trigonal MgCdHgTe3 (P3m1) by DFT-PBEsol -> hole mass (harmonic mean over directions) 0.088 m_e, shear modulus (Hill average) 13.14 GPa, Young's modulus (Hill average) 35.50 GPa, elastic constant C11 62.17 GPa, elastic constant C12 31.73 GPa
trigonal ScInAlN3 (P3m1), -0.75% uniaxial strain along [11-20] by DFT-r2SCAN -> volume 10.7 Å³/atom
Y3AlN4 (P3m1) by DFT-PBEsol (remark: doubtful) -> hole mass (harmonic mean over directions) 1.934 m_e
monoclinic Hg3ZnCdSeTe4 (Cm), +2.4% biaxial strain in the (010) plane by DFT-HSE06 -> calculated smallest direct gap 0.165 eV
hexagonal AgCNS (P6_3mc) by DFT-r2SCAN -> volume 22.6 Å³/atom [measured: AgCNS (C2/c): volume = 17.71 Å³/atom (diffraction)]
CsPbBr2Cl (P4/mmm) by DFT (LDA) (remark: without LO-TO splitting) -> highest zone-center phonon 153 cm-1
hexagonal ordered W0.5Mo0.5O2 (P-6m2) by r²SCAN+rVV10 -> bulk modulus 117 GPa
trigonal TaW2MoSe8 (P3m1), -1.2% biaxial strain in the (0001) plane by PBE+D3(BJ) -> volume 19.8 Å³/atom
rhombohedral PbCaTi2O6 (R3m), -3% biaxial strain in the (0001) plane by DFT-PBEsol -> strain normal to the (0001) plane 2.336 %
tetragonal PdAu3 (I4/mmm), +1.5% uniaxial strain along [001] by EAM (force field) -> volume 16.4 Å³/atom
IrAsI, 2D sheet by DFT-r2SCAN -> density of states within about 0.2 eV of the Fermi level 0.748 states/eV per atom
trigonal Al8NAs4Sb3 (P3m1) by DFT-PBE -> density of states within about 0.4 eV of the Fermi level 0.081 states/eV per atom